DFT results

[PBE] tetragonal Zr₂InRbO₆ (space group I4̄2m): minimum optical phonon frequency ω_min at the Γ point (imaginary modes negative) = -139.7 cm-1
[PBEsol] monoclinic ordered Ga₁.₅Al₀.₅O₃ (space group Cm), ε_[010] = +2%, uniaxial: me* = 0.27 m_0
[PBEsol] WMoN2 (space group P63/mmc), +1.5% biaxial strain in the (0001) plane: atomic volume = 10 Å³/atom
[PBEsol] triclinic KRbAs₂F₁₂ (space group P1̄): cell parameter a = 5.000 Å, lattice constant b = 5.003 Å, unit-cell edge length c = 10.03 Å, density ρ = 3.433 g/cc, average nearest-neighbor distance = 1.903 Å, shortest bond length from As to its first coordination sphere = 1.751 Å
[HSE06@PBE] hexagonal MoSSe (space group P6̄m2), ε_[11̄00] = -1.6%, uniaxial: calculated smallest valence-to-conduction band gap at the same k-point = 1.440 eV
[PBE] ZnSiN2 (space group R3m), +0.8% biaxial strain in the (0001) plane: cell parameter a = 3.114 Å, unit-cell edge length c = 15.61 Å, density ρ = 4.617 g/cc, average nearest-neighbor distance = 1.799 Å, shortest bond length from N to its first coordination sphere = 1.666 Å, distance from nitrogen to the furthest atom in its first coordination sphere = 2.129 Å
[r2SCAN] tetragonal SnCuIn₂ (space group P4/mmm): density of states N(E) averaged over approximately EF ± 0.2 eV = 0.405 states/eV per atom, mean carrier speed at the Fermi energy = 8.476 10⁵ m/s
[PBE] orthorhombic MoWLa₂N₆ (space group Pmm2), ε_[010] = +2.4%, uniaxial: density of states N(E) averaged over approximately EF ± 0.2 eV = 0.086 states/eV per atom, total energy per atom referenced to zero strain = 3.937 meV/atom, uniaxial stress (tension positive) = 3.809 GPa
[PBE] monoclinic Al₃Ga₃N₅As (space group Cm): cell parameter a = 12.33 Å, lattice constant b = 3.298 Å, unit-cell edge length c = 7.877 Å, density ρ = 4.688 g/cc, average nearest-neighbor distance = 1.986 Å, angle between the a and c axes of the conventional cell = 105.7 degrees
[SevenNet-0+D3(BJ) (machine-learned potential)] orthorhombic GaInCu₂O₄ (space group Pmma), ε_[001] = +4.5%, uniaxial: total energy per atom referenced to zero strain = 10.93 meV/atom, uniaxial stress (tension positive) = 6.207 GPa
[LDA] trigonal Ta₂SrBa₃O₉ (space group P3̄m1): cell parameter a = 5.873 Å, unit-cell edge length c = 7.522 Å, density ρ = 7.432 g/cc, average nearest-neighbor distance = 2.161 Å, shortest bond length from O to its first coordination sphere = 1.897 Å, distance from oxygen to the furthest atom in its first coordination sphere = 2.095 Å; vs expt.: a = 5.95, c = 7.47 Å (powder)
[RPBE] tetragonal Ni₃Co₃Mn₂ (space group P4̄m2) (remark: doubtful: it includes the strain energy of another functional's geometry): E_f = 0.0 eV atom⁻¹
[LDA] trigonal ordered Mg₀.₂₅Zn₀.₇₅Se (space group P3m1): calculated E_gap = 1.4 eV
[PBEsol] tetragonal Al₈CoLu₂ (space group P4/mmm), 3 GPa: cell parameter a = 4.098 Å, unit-cell edge length c = 10.83 Å, density ρ = 5.704 g/cc, average nearest-neighbor distance = 2.679 Å, shortest bond length from Co to its first coordination sphere = 2.416 Å, distance from cobalt to the furthest atom in its first coordination sphere = 2.416 Å
[SevenNet-0 (machine-learned potential)] monoclinic Ga₄ZnCdO₈ (space group C2/m): atomic volume = 11 Å³/atom
[PBE] CaMgO2 (space group Imma): E_f = -2.7 eV atom⁻¹
[HSE06] SiGe (space group Pmna), -3% biaxial strain in the (001) plane: calculated E_gap = 0.6 eV; vs expt.: Si0.5Ge0.5 (alloy, amorphous): optical gap 1.45 eV (film, hydrogenated a-Si,Ge:H, about 50 at.% Ge, glow discharge, Tauc plot)
[PET-MAD-S 1.6+D3(BJ) (machine-learned potential)] trigonal Zn₂NCl (space group P3m1), ε_biax = +2% in the (0001) plane, all other strains zero: minimum optical phonon frequency ω_min at the Γ point (imaginary modes negative) = 81.50 cm-1
[PBEsol] tetragonal ZnCu₂GeTe₄ (space group I4̄2m): density ρ = 6.042 g/cc, average nearest-neighbor distance = 2.558 Å, cell parameter a = 5.994 Å, unit-cell edge length c = 11.86 Å, mean distance d_avg of the 4 nearest atoms from the Te site = 2.588 Å; vs expt.: density 6.067 g/cm³ (stannite, 300 K, X-ray), a = 5.999 Å (reported as stannite, Cu/Zn disorder likely, X-ray diffraction)
[r2SCAN] antiperovskite SnCo₃C, ε_biax = +2.4% in the (001) plane, all other strains zero: total magnetic moment per atom = 0.6 μB/atom
[PW91] PbSiCSn, two-dimensional (2D) nanosheet: density of states N(E) averaged over approximately EF ± 0.2 eV = 0.251 states/eV per atom
[PET-OMat-S (machine-learned potential)] hexagonal Si₃P₄ (space group P6₃/m): atomic volume = 22 Å³/atom
[LDA] monoclinic ordered W₀.₂₅Mo₀.₇₅S₂ (space group Cm) (remark: doubtful: the k-points may have missed a band edge, or a crossing of bands): calculated E_gap = 0.7 eV
[r2SCAN] tetragonal Al₂YScO₆ (space group P4/mmm): me* = 0.75 m_0